DFT-PBEsol run on WC-type WN, (0001) biaxial strain, ε = +1.5% finished: strain perpendicular to the (0001) plane = -1.130 %
DFT-r2SCAN run on Hf₂TiVO₈ (space group No. 8), under uniaxial strain of -2.25% in the [001] direction (remark: doubtful) finished: orientationally averaged effective hole mass (harmonic average) = 6.491 m₀
PBE+D3(BJ) run on Al₂NP (space group No. 187) (remark: without LO-TO splitting) finished: highest optical phonon frequency at Γ = 744 cm^-1
PBE+D3(BJ) run on TaWS4 (space group P-6m2) finished: cell volume per atom = 18.1 Å^3/atom
DFT (LDA) run on TiMn2 (space group P63/mmc) finished: ΔHf = -0.34 eV per atom; vs measured: formation enthalpy = -87 kJ/mol (give or take 0.023, at 298 K, by drop calorimetry)
DFT (LDA) run on MoPb2 (space group P6222) finished: arithmetic mean of the Voigt and Reuss shear moduli = 48.54 GPa, Young's modulus (Voigt–Reuss–Hill average) = 127.4 GPa, second-order elastic constant C11 = 159.2 GPa, second-order elastic constant C12 = 70.91 GPa, second-order elastic constant C13 = 86.48 GPa, second-order elastic constant C33 = 233.5 GPa
DFT-PBEsol run on MoGe₂C₃ (space group No. 186), in the unit cell of MoSi₂C₃ finished: mean NN distance = 1.917 Å, average distance from the Ge site to its 4 nearest neighbors = 1.907 Å
TPSS run on La3ScO6 (space group R3), +1.6% biaxial strain in the (0001) plane finished: calculated minimum direct energy gap = 4.177 eV
DFT-PBE run on wurtzite InN (space group No. 186) (remark: without LO-TO splitting) finished: highest optical phonon frequency at Γ = 539 cm^-1; vs measured: InN (F-43m): highest zone-centre phonon = 457 cm⁻¹ (film, Raman scattering)
DFT-PBEsol run on AuIn (space group No. 65), at 1.5 gigapascals finished: cell volume per atom = 19.8 Å^3/atom
LAK run on TaZr₅C₄Si₂ (space group No. 164) (remark: doubtful: it includes the strain energy of another functional's geometry) finished: ΔHf = -0.78 eV per atom
DFT-PBEsol run on ZrSi5C3Ge3 (space group Pm), at 4 GPa finished: distance from Ge to its farthest first-shell neighbor = 3.002 Å, volumetric change = -3.294 %